First-principles data

monoclinic KLaPdO3 [C2/m] by optB88-vdW => calculated bandgap energy 0.44 eV
monoclinic ordered GeS0.5Te0.5 [Cm], ε_[100] = +1.2%, uniaxial by GGA-PBEsol => calculated bandgap energy 0.42 eV
beta-Ti3Au [Pm-3n] by LAK => calculated bandgap energy 0.00 eV [experiment: band gap = 0 eV (A15, a metal, no gap)]
monoclinic SrZn2N2 [P2/m], ε_[100] = +0.8%, uniaxial by LAK => calculated bandgap energy 0.00 eV [experiment: unstrained SrZn2N2 (P-3m1): band gap = 1.6 eV (powder)]
CsSr2AsCl2 [P-6m2], +0.75% shear strain between [0001] and [1-100] by r2SCAN meta-GGA => calculated bandgap energy 0.75 eV
tetragonal Ti2Pd3AlBr2 [I-4m2], constrained to the Ti2Pd3AlI2 lattice by DFT-LDA => calculated bandgap energy 0.00 eV
rhombohedral thallium arsenic selenide [R3m], (10-10)-plane biaxial strain: +1% by HSE06@PBE => calculated bandgap energy 1.46 eV [experiment: unstrained Tl3AsSe3 (R3m): band gap = 1.3 eV]
monoclinic Ga2Al4As3Sb3 [Cm] by PBE0@PBE => calculated bandgap energy 1.66 eV
tetragonal strontium lanthanum gallate [I4mm], (110)-plane biaxial strain: +1.5% by HSE06@PBE => calculated bandgap energy 5.25 eV
antifluorite sodium selenide by r²SCAN+D4 => calculated bandgap energy 2.71 eV
rhombohedral Li2Ti3NbO8 [R-3m] by WC => calculated bandgap energy 0.00 eV
hexagonal yttrium chloride [P6_3/m] by GW (G₀W₀@PBE) => calculated bandgap energy 6.12 eV
cubic Ga4PN3 [P-43m], at 10 gigapascals by r²SCANh => calculated bandgap energy 0.71 eV
antifluorite dicalcium silicide by BLYP+D3(BJ) => calculated bandgap energy 0.79 eV [experiment: Ca2Si (Pnma): band gap = 0.9 eV (298 K)]
orthorhombic stannane [Cmcm] by HSEsol => calculated bandgap energy 0.00 eV
tetragonal Mg2SnSiN4 [I-4], (100)-plane biaxial strain: +1.5% by HSE06@PBE => calculated bandgap energy 3.11 eV
cubic copper disulfide [Pa-3] by GGA-PBEsol => calculated bandgap energy 0.00 eV [experiment: band gap = 0 eV (pyrite, a metal, no gap)]
spinel cobalt orthosilicate, without spin polarization by GGA-PBEsol => calculated bandgap energy 0.00 eV
orthorhombic Sn3HfF10 [Pmmm] by GGA-PBE => calculated bandgap energy 2.22 eV
monoclinic Ge2Bi2STe4 [Cm] by HSE06@PBE => calculated bandgap energy 0.44 eV
rhombohedral NaLiNb2O6 [R3], at 8 gigapascals by GW (G₀W₀@PBE) => calculated bandgap energy 4.71 eV
trigonal WSiC2 [P3m1] by revTPSS => calculated bandgap energy 0.00 eV
monoclinic Hf5N5O2 [C2/m], ε_[010] = -1.5%, uniaxial by r2SCAN meta-GGA => calculated bandgap energy 0.00 eV
tetragonal ZnCu2 [I4/mmm] by GGA-PBE => calculated bandgap energy 0.00 eV